Experiment gives ZnS (F-43m) a band gap of 3.7 eV (zincblende, 300 K). With PBEsol+D3(BJ), we obtain for cubic ZnS a calculated min. direct gap of 2.450 eV. Calculations on In$_{2}$Hf$_{2}$O$_{7}$ (#12) with HSE06@PBE yield a calculated min. direct gap of 4.254 eV. With PBE0@PBE, we obtain for HfGeO4 (P-421m) (+1.2% biaxial strain in the (001) plane) a calculated min. direct gap of 4.971 eV. Experiment gives unstrained CaF2 (fluorite, Fm-3m) a smallest direct gap of 11.7 eV (single crystal, Γ15-Γ1 interband transition, above exciton peak, reflection spectra). Calculations on CaF$_{2}$ (#136) (+3.6% equibiaxial strain in (001), other strain components zero) with HSE06@PBE yield a calculated min. direct gap of 8.688 eV. Experiment gives Cd0.5Zn0.5Se (alloy, F-43m) a band gap of 2.1 eV (experimental value quoted from Adachi's 2009 compilation). Calculations on ordered Cd$_{0.5}$Zn$_{0.5}$Se (#156) with HSE06+D3(BJ) yield a calculated min. direct gap of 1.800 eV. With HSE06@PBE, we obtain for ordered Ga$_{0.5}$In$_{1.5}$O$_{3}$ (#146) a calculated min. direct gap of 2.973 eV. Calculations on GaBP$_{2}$ (#160) (ε$_{biax}$ = +1% in the (0001) plane) with HSE06@PBE yield a calculated min. direct gap of 1.897 eV. With PBE0, we obtain for Cs$_{6}$OBr$_{4}$ (#167) (ε$_{biax}$ = -0.75% in the (10-10) plane) a calculated min. direct gap of 3.830 eV. As measured, BN (hexagonal layered, P63/mmc) has a smallest direct gap of 6.36 eV (film, 300 K, photocurrent excitation spectroscopy). With GW (G0W0 from PBE), we obtain for h-BN (#194) a calculated min. direct gap of 4.897 eV. With DFT-LDA, we obtain for AgBiNH (#160) a calculated min. direct gap of 1.086 eV. With GW (G0W0 from PBE), we obtain for Hf$_{2}$ZrO$_{6}$ (#164) a calculated min. direct gap of 5.142 eV. With DFT-LDA, we obtain for ordered In$_{0.5}$Ga$_{0.5}$Se (#160) (ε$_{biax}$ = -1% in the (0001) plane) a calculated min. direct gap of 0.468 eV. With HSE06@PBE, we obtain for NbS2Cl2 (C2/m) (-1.6% uniaxial strain along [100]) a calculated min. direct gap of 2.325 eV. Calculations on Al3P2As (Imm2) (-2.25% uniaxial strain along [001], other dimensions held) with HSE06@PBE yield a calculated min. direct gap of 2.245 eV. With HSEsol, we obtain for SrAl$_{2}$ZrO$_{6}$ (#44) a calculated min. direct gap of 5.054 eV. Calculations on Al$_{2}$InGaO$_{6}$ (#187) with HSEsol yield a calculated min. direct gap of 3.615 eV. Measurements on unstrained AgAlSe2 (I-42d) find a band gap of 2.55 eV. With DFT (PBE), we obtain for chalcopyrite AgAlSe$_{2}$ (+3% equibiaxial strain in (110), other strain components zero) a calculated min. direct gap of 0.956 eV. With r2SCAN meta-GGA, we obtain for PbTeO$_{3}$ (#11) (+1% [010] uniaxial strain) a calculated min. direct gap of 2.800 eV. Calculations on a free-standing 2D crystal of GeSb$_{2}$Se$_{2}$Te$_{2}$ (-0.75% in-plane biaxial strain) with HSE06@PBE yield a calculated min. direct gap of 1.071 eV. Experiment gives unstrained AgCl (Fm-3m) a smallest direct gap of 5.1 eV (roughly, at an unstated temperature, from the absorption edge). With GW (G0W0 from PBE), we obtain for chlorargyrite (AgCl) (ε$_{biax}$ = -3% in the (111) plane) a calculated min. direct gap of 4.458 eV. With HSE06@PBE, we obtain for CaCO$_{3}$ (#62) (ε$_{biax}$ = +0.8% in the (001) plane) a calculated min. direct gap of 7.056 eV. As measured, LaCuOS (P4/nmm) has a band gap of 3.14 eV (tetragonal layered LaCuOS-type, powder, optical absorption edge). Calculations on LaCuOS (#129) with GW (G0W0 from PBE) yield a calculated min. direct gap of 2.789 eV. With GW (G0W0 from PBE), we obtain for YLiOTe (P3m1) a calculated min. direct gap of 1.409 eV. With DFT (PBE), we obtain for ScPb$_{2}$SbO$_{6}$ (#123) a calculated min. direct gap of 2.274 eV.